Measurements on NaCl (Fm-3m) at ambient pressure find a band gap of 9.0 eV.
Q: What does HSE06 give for rock-salt NaCl (at 8 GPa)?
A: The calculated direct band gap is 7.538 eV.

Task: estimate the PBEsol result for ordered Zr0.5Ti0.5N (P-6m2).
Answer: min. optical phonon freq. at Γ (imag. as negative) 212.2 cm^-1, phonon-limited basal-plane resistivity at 300 K 23.80 μΩ·cm, phonon-limited resistivity along the c axis at 300 K 9.457 μΩ·cm, total EPC strength λ 0.313 and electron mean free path (EMFP) at 300 K 9.938 nm

Q: What does PBEsol give for AlAg3 (Pm-3m)?
A: The highest zone-center phonon frequency of the computed cell is 206.7 cm^-1 and the enthalpy of mixing ΔH_mix with respect to pure Fm-3m aluminum and Fm-3m silver is -77.55 meV per atom.

Experimentally, C (P63/mmc) has a volume of 8.82 Å³/atom (diffraction).
Q: What does r2SCAN+rVV10 give for graphite (C) (P63/mmc)?
A: The atomic volume is 8.7 Å^3/atom.

Q: What does r2SCAN give for α-Mg3Bi2 (P-3m1)?
A: The calculated direct band gap is 0.411 eV.

Measurements on Au2Na (Fd-3m) find a volume of 20.16 Å³/atom (diffraction).
Task: estimate the LDA result for C15 Au2Na.
Answer: atomic volume 19.4 Å^3/atom

In experiments on InNb3 (Pm-3n), the volume is 18.64 Å³/atom (diffraction).
Task: estimate the r2SCAN+SOC result for InNb3 (Pm-3n).
Answer: atomic volume 18.7 Å^3/atom

Task: estimate the PBEsol result for TaNb2CN2 (P-6m2).
Answer: atomic volume 10.8 Å^3/atom

Q: What does PBEsol give for CuPt (P-6m2) (on the lattice of AlCu)?
A: The average band velocity magnitude at E_F is 6.152 10⁵ m/s, the Drude plasma energy ħω_p averaged over directions is 6.362 eV, the intraband plasma frequency ω_p (E ∥ ab) is 7.231 eV, the Drude plasma energy ħω_p along the c axis is 4.102 eV, the orientationally averaged ρλ figure of merit is 8.648 10⁻¹⁶ Ω m² and the basal-plane ρλ is 6.847 10⁻¹⁶ Ω m².

Q: What does PBEsol give for ordered Hf0.75Zr0.25N (P4/mmm)?
A: The near-Fermi-level density of states (DOS, window half-width ≈ 0.2 eV) is 0.295 states/eV per atom, the Voigt–Reuss–Hill shear modulus is 169.5 GPa, the E_VRH is 424.4 GPa, the second-order elastic constant C11 is 496.3 GPa, the second-order elastic constant C12 is 233.8 GPa and the second-order elastic constant C13 is 120.0 GPa.

Measurements on Na (P63/mmc) find a volume of 37.81 Å³/atom (5 K, diffraction).
Q: What does r2SCAN give for Na (P63/mmc)?
A: The atomic volume is 37.8 Å^3/atom.

When RuSi (phase not stated) is measured, the formation enthalpy is -15.9 kcal/mol (298 K).
Q: What does PBEsol give for CsCl-type RuSi (Pm-3m)?
A: The formation energy from the elements is -0.72 eV per atom.

Q: What does PBE give for epsilon-ZrH2?
A: The near-Fermi-level density of states (DOS, window half-width ≈ 0.2 eV) is 0.210 states/eV per atom, the average band velocity magnitude at E_F is 4.300 10⁵ m/s, the Drude plasma energy ħω_p averaged over directions is 3.584 eV, the intraband plasma frequency ω_p (E ∥ ab) is 3.523 eV, the Drude plasma energy ħω_p along the c axis is 3.703 eV and the orientationally averaged ρλ figure of merit is 20.09 10⁻¹⁶ Ω m².

Q: What does vdW-DF-cx give for NiHfGe (F-43m)?
A: The conduction-band effective mass is 0.63 m_0.

Experiment gives GeSe2 (P21/c) a band gap of 2.74 eV (at an unstated temperature).
Task: estimate the GW (G0W0 from PBE) result for cristobalite-like GeSe2 (I-42d).
Answer: calculated direct band gap 2.680 eV

Q: What does PBEsol give for 2H-InCuO2 (at 4 GPa)?
A: The volumetric strain is -2.949 %.